SOGGA predicts that Ta9Sn2Pb in C2/m has a formation energy of 0.0 eV per atom.
r2SCAN gives InZnTiHf in P4mm ((001) plane strained biaxially by +1.2%) a lowest optical phonon at the zone centre (negative if imaginary) of 95.92 cm⁻¹.
TPSS gives Si2Ge3C in Imm2 ([010], [100] shear strain component = +2.25%) a calculated band gap of 0.0 eV.
r2SCAN gives Cd5S3Te2 in I-4m2 (-2.25% uniaxial strain along [001]) a volume of 29 Å³ per atom.
r2SCAN gives AsTe2 in C2/m ([001], [010] shear strain component = +3%) a mean distance to the nearest neighbour of 2.681 Å, a shortest distance from Te to its first shell of neighbours of 2.612 Å and a longest distance from Te to its first shell of neighbours of 3.253 Å.
MACE-MPA-0 (machine-learned potential) predicts that Al2Os2LaB in P4/mmm has a lowest optical phonon at the zone centre (negative if imaginary) of 69.37 cm⁻¹.
PBEsol predicts that VZr2C3 in I4/mmm has a resistivity times mean free path, ρλ (in the basal plane) of 12.99 10⁻¹⁶ Ω m², a resistivity times mean free path, ρλ (along c) of 11.31 10⁻¹⁶ Ω m², a Poisson's ratio (Hill average) of 0.212, a longitudinal speed of sound in a polycrystal of 8.631 km/s, a transverse speed of sound in a polycrystal of 5.220 km/s and an elastic Debye temperature of 761.1 K.
PBEsol predicts that Co3NiTe4O4 in I4mm has a density of states within about 0.4 eV of the Fermi level of 0.688 states/eV per atom, a spin polarisation near the Fermi level of 1.19 %, a highest zone-centre vibration of the computed cell of 606.5 cm⁻¹ and a largest spin moment on one atom of 0.802 μB.
In the lab, unstrained AlAs (F-43m) shows a volume of 22.67 Å³/atom (diffraction). PBEsol gives WZ AlAs (uniaxial strain ε = +2.4% along [0001]) a volume of 23 Å³ per atom.
PET-OMAD-S (machine-learned potential) predicts that ordered InAs0.8Sb0.2 in R3m has a volume of 29 Å³ per atom.
LDA predicts that L12 Rh3Zr in Pm-3m has a density of states within about 0.2 eV of the Fermi level of 0.869 states/eV per atom and a mean Fermi velocity of 4.478 10⁵ m/s.
r2SCAN gives Co2SrGe2 in I4/mmm a volume of 17 Å³ per atom.
r2SCAN gives La2Ni2SiP in P-6m2 (remark: doubtful) a Drude plasma energy (along c) of 0.646 eV.
PBEsol gives ordered CdS0.8Te0.2 in I-4 a hole mass (harmonic mean over directions) of 0.242 m_e, a shear modulus (Hill average) of 16.72 GPa, a Young's modulus (Hill average) of 45.64 GPa, an elastic constant C11 of 74.39 GPa and an elastic constant C12 of 44.42 GPa.
HSE06 gives Pb2CsF5 in I4/mmm (uniaxial ε_[100] = +1.6%, ε_⊥ = 0) a calculated band gap of 4.8 eV.
r2SCAN gives NbInTlRbTe4 in I222 a volume of 38 Å³ per atom.
In the lab, SrCl2 (Fm-3m) shows a C44 of 9.72 GPa (195 K, ultrasonic pulse echo), a Poisson's ratio of 0.327 (fluorite, 298 K, Hill average of single-crystal constants, Brillouin scattering elastic constants), a longitudinal speed of sound of 4.152 km/s (fluorite, 300 K, isotropic Hill average from single-crystal constants, pulse ultrasonic elastic constants), a transverse speed of sound of 2.173 km/s (fluorite, single crystal, 298 K, isotropic Hill average from single-crystal elastic constants, Brillouin scattering) and a Debye temperature of 224 K (fluorite, calorimetric, from low-temperature specific heat). PET-OMAD-S (machine-learned potential) gives fluorite-type SrCl2 an elastic constant C44 of 9.75 GPa, a Poisson's ratio (Hill average) of 0.325, a longitudinal speed of sound in a polycrystal of 4.185 km/s, a transverse speed of sound in a polycrystal of 2.133 km/s and an elastic Debye temperature of 235.8 K.
PET-OMAD-S (machine-learned potential) gives AlGa2B3N2P4 in Cm a volume of 13 Å³ per atom.
r2SCAN predicts that InSnRbF6 in P1 (remark: doubtful) has a volume of 17 Å³ per atom.
PBEsol gives Ba3Ca3Sr2Ta4O18 in P-6 a volume of 15 Å³ per atom.
WC predicts that CuTiZr in P4/nmm has a density of states within about 0.2 eV of the Fermi level of 0.706 states/eV per atom.
HSE06 predicts that Y3HfAl8 in P3m1 (on the lattice of Sc3HfAl8) has a density of states within about 0.4 eV of the Fermi level of 0.378 states/eV per atom.
PBEsol gives Al6PAs2Sb3 in P3m1 ((0001) plane strained biaxially by -0.75%) (remark: without LO-TO splitting) a highest zone-center phonon of 418 cm⁻¹.
r2SCAN gives MgTi5 in P-6m2 (at 5 GPa) a volume of 17 Å³ per atom.